Simulation summary

cubic lead titanate (Pm-3m), input space group Pmmm, No. 47 by GGA-PBE (remark: without LO-TO splitting) => maximum zone-center phonon frequency (no LO-TO splitting) 462 cm⁻¹; vs expt.: PbTiO3 (tetragonal perovskite, P4mm): highest zone-centre phonon = 626.8 cm⁻¹ (ceramic, 300 K, unpolarised Raman)
zinc-blende gallium antimonide, +2% uniaxial strain parallel to [110] by GGA-PBE (remark: without LO-TO splitting) => maximum zone-center phonon frequency (no LO-TO splitting) 209 cm⁻¹; vs expt.: unstrained GaSb (zinc blende, F-43m): highest zone-centre phonon = 225.6 cm⁻¹ (Raman scattering)
InBSb2 (P3m1) by PET-OMat-S (machine-learned potential) (remark: without LO-TO splitting) => maximum zone-center phonon frequency (no LO-TO splitting) 483 cm⁻¹
NaCuCl2 (P4/mmm) by GGA-PBE (remark: without LO-TO splitting) => maximum zone-center phonon frequency (no LO-TO splitting) 260 cm⁻¹
GaHf (P-6m2) by GGA-PBE (remark: without LO-TO splitting) => maximum zone-center phonon frequency (no LO-TO splitting) 214 cm⁻¹
CsCdAs3O6 (R3) by GGA-PBEsol (remark: without LO-TO splitting) => maximum zone-center phonon frequency (no LO-TO splitting) 811 cm⁻¹
Ru2MoNb (P4/mmm), +0.75% isotropic strain within the (100) plane by PET-OMAD-S (machine-learned potential) (remark: without LO-TO splitting) => maximum zone-center phonon frequency (no LO-TO splitting) 209 cm⁻¹
Be3Cd3SSe5 (P3m1) by GGA-PBEsol (remark: without LO-TO splitting) => maximum zone-center phonon frequency (no LO-TO splitting) 594 cm⁻¹
molybdenum mononitride (P6_3/mmc), -0.8% isotropic strain within the (0001) plane by r2SCAN meta-GGA (remark: without LO-TO splitting) => maximum zone-center phonon frequency (no LO-TO splitting) 612 cm⁻¹
Cu5Pt (Pmmm) by PET-OMat-S (machine-learned potential) (remark: without LO-TO splitting) => maximum zone-center phonon frequency (no LO-TO splitting) 232 cm⁻¹
InCuAu (P3m1) by MACE-MPA-0 (machine-learned potential) (remark: without LO-TO splitting) => maximum zone-center phonon frequency (no LO-TO splitting) 157 cm⁻¹
Sn2SSe (Pmm2), -0.5% uniaxial strain along [010] by GGA-PBE (remark: without LO-TO splitting) => maximum zone-center phonon frequency (no LO-TO splitting) 119 cm⁻¹
GeTiO3 (R-3) by GGA-PBEsol (remark: without LO-TO splitting) => maximum zone-center phonon frequency (no LO-TO splitting) 677 cm⁻¹
cubic Laves phase Zn2Hf by GGA-PBEsol (remark: without LO-TO splitting) => maximum zone-center phonon frequency (no LO-TO splitting) 287 cm⁻¹
ordered Ga0.5Al0.5Sb (P3m1) by PBE+D3(BJ) (remark: without LO-TO splitting) => maximum zone-center phonon frequency (no LO-TO splitting) 320 cm⁻¹
alpha-GeTe (R3m), -0.8% biaxial strain in the (11-20) plane by DFT-LDA (remark: without LO-TO splitting) => maximum zone-center phonon frequency (no LO-TO splitting) 136 cm⁻¹; vs expt.: unstrained GeTe (rhombohedral, R3m): highest zone-centre phonon = 122 cm⁻¹ (A1 mode, Raman)
ordered Ga0.75Al0.25As (I-42m), +1.5% isotropic strain within the (100) plane by GGA-PBEsol (remark: without LO-TO splitting) => maximum zone-center phonon frequency (no LO-TO splitting) 349 cm⁻¹
C, sheet, +2% uniaxial strain in its plane, at right angles to a shortest lattice vector, other dimensions held by AIREBO (force field) (remark: without LO-TO splitting) => maximum zone-center phonon frequency (no LO-TO splitting) 1762 cm⁻¹
ordered MgS0.5Se0.5 (P3m1) by CHGNet 0.3.0+D3(BJ) (machine-learned potential) (remark: without LO-TO splitting) => maximum zone-center phonon frequency (no LO-TO splitting) 317 cm⁻¹
rock-salt scandium arsenide (Fm-3m) by MACE-MPA-0 (machine-learned potential) (remark: without LO-TO splitting) => maximum zone-center phonon frequency (no LO-TO splitting) 221 cm⁻¹
Hg4P (R-3m) by PET-OMat-S (machine-learned potential) (remark: doubtful: it relaxed to a cell whose proportions differ from the given one's by over 8%; without LO-TO splitting) => maximum zone-center phonon frequency (no LO-TO splitting) 96 cm⁻¹
Ni2PtPd (P2/m) by SevenNet-0 (machine-learned potential) (remark: without LO-TO splitting) => maximum zone-center phonon frequency (no LO-TO splitting) 242 cm⁻¹
Ta2Mo (P-3m1) by GGA-PBEsol (remark: without LO-TO splitting) => maximum zone-center phonon frequency (no LO-TO splitting) 203 cm⁻¹
Na2Hg (I4/mcm) by MACE-MPA-0 (machine-learned potential) (remark: without LO-TO splitting) => maximum zone-center phonon frequency (no LO-TO splitting) 136 cm⁻¹
lithium indium oxide (I4_1/amd), -2.4% isotropic strain within the (001) plane by PET-MAD-S 1.6 (machine-learned potential) (remark: without LO-TO splitting) => maximum zone-center phonon frequency (no LO-TO splitting) 635 cm⁻¹
2H-Si0.5Ge0.5, +2.4% strain along [11-20], no Poisson relaxation by DFT-LDA (remark: without LO-TO splitting) => maximum zone-center phonon frequency (no LO-TO splitting) 407 cm⁻¹; vs expt.: Si0.5Ge0.5 (diamond-type random alloy, Fd-3m): highest zone-centre phonon = 490 cm⁻¹ (film, 300 K, Raman scattering)
AlIn2P2Sb (I-4m2), -0.75% isotropic strain within the (001) plane by PET-MAD-S 1.6 (machine-learned potential) (remark: without LO-TO splitting) => maximum zone-center phonon frequency (no LO-TO splitting) 388 cm⁻¹
Cs4MnNi3F12 (R-3m) by PET-OMat-S (machine-learned potential) (remark: without LO-TO splitting) => maximum zone-center phonon frequency (no LO-TO splitting) 439 cm⁻¹
Cs3Cl2Br (P-6m2) by PBE+D3(BJ) (remark: without LO-TO splitting) => maximum zone-center phonon frequency (no LO-TO splitting) 150 cm⁻¹
FeBi2ScO6 (R3) by GGA-PBEsol (remark: not the ground state; without LO-TO splitting) => maximum zone-center phonon frequency (no LO-TO splitting) 633 cm⁻¹
silver tetrafluoroborate (Cmcm) by SevenNet-0+D3(BJ) (machine-learned potential) (remark: without LO-TO splitting) => maximum zone-center phonon frequency (no LO-TO splitting) 1010 cm⁻¹
ScBN2 (P4/mmm) by MACE-MPA-0 (machine-learned potential) (remark: without LO-TO splitting) => maximum zone-center phonon frequency (no LO-TO splitting) 595 cm⁻¹